Simulation summary

| Formula | Space group | System | Theory | Remark | Calculated band gap [eV] | observed |
|---|---|---|---|---|---|---|
| ordered W0.5Mo0.5Se2 | - | two-dimensional crystal, uniaxial strain εyy = +0.75%, y in-plane and ⊥ shortest lattice vector | HSE06@PBE | - | 2.08 | - |
| WSeTe | P3m1 | - | HSE06@PBE | - | 0.75 | - |
| IrMoO4 | Cmmm, no. 65 | under 15 GPa pressure | LDA | not the ground state | 0.00 | - |
| ordered W0.5Mo0.5SeTe | P-6m2, no. 187 | +1.2% equibiaxial strain in (0001) | LDA | - | 0.41 | - |
| RuO4 | C2/c, no. 15 | - | LDA | - | 2.38 | - |
| GeBiSbTe4 | C2/m | -0.5% biaxial strain in the (010) plane | PBEsol | - | 0.00 | unstrained GeBiSbTe4 (trigonal, R-3m): band gap 0.2 eV |
| ordered GaP0.5As0.5 | Pmn2_1, no. 31 | - | r2SCAN | - | 1.58 | GaP0.5As0.5 (alloy, F-43m): band gap 2.05 eV |
| Zn6S5Se | P3m1 | - | GLLB-SC | - | 2.92 | - |
| beta-AgI | - | wurtzite input cell | r2SCAN | - | 1.79 | band gap 2.8 eV (wurtzite, 300 K) |
| SnGeN2 | Ima2 | +1% biaxial strain in the (001) plane, other dimensions held | PBE+D3 | - | 0.84 | - |
| LiI | P6_3/mmc, no. 194 | - | HSE06@PBE | - | 5.18 | LiI (Fm-3m): band gap 5.9 eV |
| CdZn4O5 | I-4m2 | - | rSCAN | - | 0.71 | - |
| WSSe | - | sheet | HSE06 | - | 2.11 | - |
| TiTaNb2Co8 | R3m, no. 160 | - | TPSS | - | 0.00 | - |
| ordered Mg0.25Cd0.5Zn0.25Se | Amm2, no. 38 | - | LDA | - | 0.81 | - |
| Cs2CaSnBr6 | P4/mmm | at 0.5 GPa | HSE06@PBE | - | 1.68 | - |
| AgAlSSe | Cc, no. 9 | -1.5% equibiaxial strain in (010) | HSE06@PBE | - | 2.58 | - |
| In3Cu5O4 | Pm, no. 6 | - | PBE | - | 0.00 | - |
| Al3PAs2 | Imm2, no. 44 | - | PBE0@PBE | - | 2.73 | - |
| ZrTi3O8 | Cmmm | - | GFN1-xTB (tight binding) | - | 1.62 | - |
| BiInS2Te | Imm2, no. 44 | under 4 GPa pressure | HSE06@PBE | - | 0.94 | - |
| BaZnSe2 | P3m1, no. 156 | under 1.5 GPa pressure | HSE06@PBE | - | 1.38 | - |
| InNO4 | P3_221, no. 154 | -1% [11-20] uniaxial strain | PBE | - | 1.51 | - |
| W2MoO9 | Cmmm, no. 65 | - | WC | - | 0.24 | - |
| PbCaZr2O6 | Cmmm | - | HSEsol | - | 4.09 | - |
| BSb | - | two-dimensional crystal, strained +2.4% along both in-plane axes | HSE06 | - | 0.65 | - |
| SnPb3Se3Te | P4mm, no. 99 | - | HSE06@PBE | doubtful: the step to a band edge, which was taken from another method's bands, may not hold here | 0.00 | - |
| ordered Hf0.75Ti0.25S2 | P2/m, no. 10 | - | HSE06 | - | 1.10 | - |
| ordered CoGe0.5Si0.5 | P4/mmm, no. 123 | under 8 GPa pressure | PBE | - | 0.00 | - |
| ordered Zr0.5Ti0.5O2 | P-4m2, no. 115 | - | GW (G0W0@PBE) | - | 3.81 | Zr0.5Ti0.5O2 (alloy, Pbcn): band gap 3.65 eV (diffuse reflectance at room temperature) |
| wurtzite GaSb | - | - | r2SCAN | - | 0.42 | GaSb (P63mc): band gap 0.84 eV (nanostructure, monochromated valence EELS onset) |
| ZnLaScO4 | I4mm | - | PBEsol | - | 0.41 | - |